[DFT (r2SCAN)] TaMoReB6 (P3m1), no spin: bulk modulus K = 316 GPa
[r2SCAN+rVV10] AgCuO2 (C2/m): bulk modulus K = 82 GPa; vs experimental value: bulk modulus = 118.2 GPa (high-pressure X-ray powder diffraction to 36 GPa)
[r2SCAN+U] FeOsO4 (P312): bulk modulus K = 238 GPa
[r2SCAN+U] CrTaSiO6 (P42nm): bulk modulus K = 259 GPa
[DFT (r2SCAN)] Ta2ReCo (Fm-3m): bulk modulus K = 250 GPa
[r2SCAN+rVV10] NiSi2 (Fm-3m): bulk modulus K = 166 GPa
[DFT (r2SCAN)] CaGeN (P4/nmm): bulk modulus K = 89 GPa
[DFT (r2SCAN)] TaCoNi (Imma), no spin: bulk modulus K = 262 GPa